We ran PBE+D4 on the neutral V(O) defect (next to 3 Ga) in trigonal In2GaAlO4 (No. 164) (pure-element reservoirs, 32-atom supercell) (remark: doubtful: it includes the strain energy of another functional's geometry) and found that its defect formation enthalpy ΔHf is 4.46 eV.
We ran rev-vdW-DF2 on the Cl(Se) defect in trigonal Pt2S2SeTe (No. 156) (1-in-4 replacement) and found that its unit cell dimension a is 3.774 angstrom, its c-axis length is 9.747 angstrom, its average of the 3 shortest interatomic distances from the doping site is 2.567 angstrom and its volume change per atom is 0.129 %.
When LiNbO3-type lithium tantalate is calculated with HSE06@PBE, the calculated E_gap is 5.65 eV. When it is measured, the band gap is 4.7 eV.
When monoclinic In2Al3GaN6 (No. 8) is calculated with PBEsol+D3(BJ), the ΔHf is -1.01 eV/atom.
We ran PBE on Cu3Au-type PtCu3(111) surface (t_film = 6.5 Å) and found that its work function is 5.09 eV.
We ran PBE+D3(BJ) on a two-dimensional structure of monoclinic HfZrSe2Te2 (No. 10) (1-layer-thick film) and found that its work function is 4.91 eV.
We ran PBE on the Mn(Co) defect (6-fold site) in thiospinel tricobalt tetrasulfide (Mn doping level: 8.33%) (remark: doubtful) and found that its average DOS within approximately ±0.4 eV of the Fermi level is 0.660 states/eV per atom, its DOS spin polarization near EF is 4.73 %, its total magnetization of the cell is 1.091 μB and its largest single-site spin moment (m_max) is 2.631 μB.
When tetragonal ordered PbS0.5Se0.5(110) surface (No. 123) (t_film = 9.0 Å) is calculated with WC, the E_vac − E_CBM is 3.76 eV.
We ran PBEsol on the neutral V(Sn) defect (site 1 of 3) in trigonal ordered Sn0.5Si0.5C (No. 156) (pure-element reservoirs, 36-atom supercell) and found that its defect formation enthalpy ΔHf is 6.09 eV.
When the (100) surface of In3PAs2 (I-4m2) (8.5 Å film) is calculated with PBEsol, the E_vac − E_CBM is 4.06 eV.
We ran PBE+D3(BJ) on a neutral Sb-on-Al antisite (next to 4 Sb) in Ga3Al2As2Sb3 (Cm) (30-atom cell, from the pure elements) (remark: doubtful: it includes the strain energy of another functional's geometry) and found that its defect formation enthalpy ΔHf is 1.85 eV.
We ran PET-MAD-S 1.6 (machine-learned potential) on orthorhombic HfMo2Nb2C5 (No. 44) and found that its V/N is 11.1 Å³/atom.
We ran RPBE on monoclinic ordered Ge0.5Si0.5O2(001) surface (No. 4) (t_film = 14.0 Å) and found that its calculated smallest direct gap is 2.789 eV.
We ran PET-OMat-S (machine-learned potential) on Sc4InN5 (R-3m) and found that its incompressibility is 187 GPa.
We ran PBE on monoclinic Sr2PbSnO6 (No. 12) and found that its unit cell dimension a is 10.21 angstrom, its b-axis length is 5.901 angstrom, its c-axis length is 5.951 angstrom, its volumetric mass density is 6.775 g cm⁻³, its mean distance to the closest neighbouring atom is 2.187 angstrom and its ∠(a, c) of the conventional cell is 125.2 degrees.
We ran PBEsol on triclinic CsKAs2F12 (No. 2) and found that its ΔHf is -2.47 eV/atom.
We ran PBEsol on the Pb(Sb) defect in a sheet of BiSbTe3 (1-in-4 replacement) and found that its unit cell dimension a is 4.296 angstrom, its b-axis length is 7.439 angstrom, its out-of-plane distance between the outermost atoms is 7.544 angstrom, its average of the 6 shortest interatomic distances from the doping site is 3.167 angstrom and its relative variation of the area per atom is 0.187 %.
We ran PBE on the Cd(Na) defect (site 1 of 2) in monoclinic ordered K0.2Na0.8Cl (No. 12) (1-in-12 replacement) (remark: doubtful: it relaxed to a cell whose proportions differ from the given one's by over 8%) and found that its total magnetization of the cell is 1 μB and its largest single-site spin moment (m_max) is 0.258 μB.
When monoclinic CsRbB2C14 (No. 8) is calculated with PBEsol, the calculated largest energy gap near the Fermi level is 0.459 eV and the calculated occupied-unoccupied gap is 0.459 eV.
When Ga2AlP2As (P3m1) is calculated with HSE06@PBE, the calculated E_gap is 1.95 eV.
We ran PW91 on monoclinic SrCaZn4P4(010) surface (No. 12) (t_film = 6.0 Å) (remark: doubtful: it includes the strain energy of another functional's geometry) and found that its specific surface energy is 0.84 J/m^2.
When tetragonal ordered Mg0.5Zn0.5Ag3 (No. 123) is calculated with LDA, the average DOS within approximately ±0.4 eV of the Fermi level is 0.280 states/eV per atom.
We ran WC on the (110) face of InSb (indium antimonide) (t_film = 13.8 Å) (remark: doubtful: it includes the strain energy of another functional's geometry) and found that its specific surface energy is 0.46 J/m^2.
When cubic Mn3Ga(110) surface (No. 225) (t_film = 4.0 Å) is calculated with r2SCAN (remark: not the ground state; doubtful: it includes the strain energy of another functional's geometry), the specific surface energy is 1.32 J/m^2.
We ran r²SCAN0 on the (11-20) face of InN (indium nitride) (t_film = 7.2 Å) and found that its E_vac − E_CBM is 4.29 eV. As measured, InN (P63mc) has an electron affinity of 5.8 eV.
When tetragonal CoCu2(001) surface (No. 139) (t_film = 16.5 Å) is calculated with PBE, the average DOS within approximately ±0.2 eV of the Fermi level is 0.831 states/eV per atom, the DOS spin polarization near EF is -60.78 % and the largest single-site spin moment (m_max) is 1.661 μB.
When rhombohedral VNbC2 (No. 166) is calculated with r2SCAN, the unit cell dimension a is 3.069 angstrom and the c-axis length is 14.89 angstrom.
When 2H-CuAlO2 (P63/mmc) is calculated with HSE06, the calculated smallest direct gap is 3.946 eV.
When monoclinic ordered GeS0.4Te0.6(010) surface (No. 8) (t_film = 6.0 Å) is calculated with PBEsol, the E_vac − E_CBM is 4.26 eV.
We ran PBEsol on monoclinic Pb3Se2Te(010) surface (No. 15) (t_film = 19.8 Å) and found that its E_vac − E_VBM is 4.60 eV.
We ran HSE06@PBE on a two-dimensional structure of 4H-lead iodide (No. 186) (1-layer-thick film) and found that its E_vac − E_CBM is 3.52 eV.
When monoclinic BaNCSCl (No. 11) is calculated with rev-vdW-DF2, the unit cell dimension a is 5.885 angstrom, the b-axis length is 4.617 angstrom, the c-axis length is 8.603 angstrom, the volumetric mass density is 3.325 g cm⁻³, the mean distance to the closest neighbouring atom is 2.006 angstrom and the ∠(a, c) of the conventional cell is 99.44 degrees. Experimentally, it has a = 5.886, b = 4.658, c = 8.644 Å (single crystal, single-crystal X-ray diffraction, on the paper's own axes).